First-principles data

[LDA] CoAuInSb in P2/m, #10 (remark: doubtful: it includes the strain energy of another functional's geometry): E_f = 0.0 eV atom⁻¹
[GAM] Fe8Sn in I4/mmm, #139 (remark: doubtful: it includes the strain energy of another functional's geometry): E_f = 0.1 eV atom⁻¹
[SCAN] TiGeO4 in Cmmm, #65: E_f = -2.6 eV atom⁻¹
[r2SCAN] Fe5Ga3 in Cmmm, #65 (remark: doubtful: it includes the strain energy of another functional's geometry): E_f = 0.0 eV atom⁻¹
[SevenNet-l3i5 (machine-learned potential)] Ni3IrPt4 in I4/mmm, #139: E_f = -0.1 eV atom⁻¹
[PET-OMat-S (machine-learned potential)] SrPb2Te2Se in Immm, #71: E_f = -0.9 eV atom⁻¹
[AM05] CoPtNiSi3 in Pmm2, #25 (remark: doubtful: it includes the strain energy of another functional's geometry): E_f = -0.4 eV atom⁻¹
[PET-MAD-S 1.6 (machine-learned potential)] Hg2NI in P63/mmc: E_f = 0.2 eV atom⁻¹
[SCAN] ZrPd in P4/nmm, #129: E_f = -0.7 eV atom⁻¹; vs lab value: ZrPd (Cm): formation enthalpy -122.6 kJ/mol (high-temperature mixing calorimetry at 1400 K)
[PBEsol] beryllium silicon nitride in Pca21, #29: E_f = -1.3 eV atom⁻¹
[HSE06] LiMgSeH in R-3m, #166: E_f = -0.8 eV atom⁻¹
[r2SCAN] InGa3SbAs3 in P1, #1: E_f = -0.4 eV atom⁻¹
[PBEsol] HfTiCSi in R3m: E_f = -0.8 eV atom⁻¹
[HSE06] Ru3CuPtNi7 in Pmmm, #47: E_f = 0.3 eV atom⁻¹
[HSE06] IrNi3Ag6Al2 in P3m1, #156 (remark: doubtful: it includes the strain energy of another functional's geometry): E_f = 0.2 eV atom⁻¹
[optB88-vdW] niobium(IV) selenide in C2/m, #12 (remark: doubtful: it includes the strain energy of another functional's geometry): E_f = -0.9 eV atom⁻¹